Q: What does PET-OMat-S (machine-learned potential) give for HfSe (Cmcm)?
A: The mean atomic volume is 19 Å^3/atom.

Q: What does Stillinger-Weber (force field) give for CdHgSeTe (Pmm2) (+1% biaxial strain in the (010) plane)?
A: The mean atomic volume is 31 Å^3/atom.

Task: estimate the r2SCAN+D3(BJ) result for β-V2O5 (P21/m) ((001) plane strained biaxially by -1%).
Answer: mean atomic volume 11 Å^3/atom
In the lab, unstrained V2O5 (Pmmn) shows a volume of 12.65 Å³/atom (diffraction).

Task: estimate the r2SCAN result for Ba2SrScTi2O9 (P-3m1).
Answer: mean atomic volume 13 Å^3/atom

Q: What does SevenNet-l3i5 (machine-learned potential) give for ScIn2AlN4 (P4/mmm)?
A: The mean atomic volume is 12 Å^3/atom.

Q: What does PET-OMat-S (machine-learned potential) give for AlGa2 (I4/mmm)?
A: The mean atomic volume is 18 Å^3/atom.

Q: What does PBEsol give for TaAlSi (P3112)?
A: The mean atomic volume is 15 Å^3/atom.

Q: What does PBEsol give for HfAu5Zn4 (P4/mmm) ((001) plane strained biaxially by +2%)?
A: The mean atomic volume is 16 Å^3/atom.

Q: What does PBEsol give for ZrTiZnGa (I-4m2) ((001) plane strained biaxially by -1.2%)?
A: The mean atomic volume is 16 Å^3/atom.

Q: What does SevenNet-0 (machine-learned potential) give for Rb2OsRuF12 (C2)?
A: The mean atomic volume is 22 Å^3/atom.

Q: What does PBEsol give for Ba2PbMoO6 (C2/m)?
A: The mean atomic volume is 16 Å^3/atom.

Task: estimate the PBEsol result for Cs3SbBr6 (Fm-3m).
Answer: mean atomic volume 45 Å^3/atom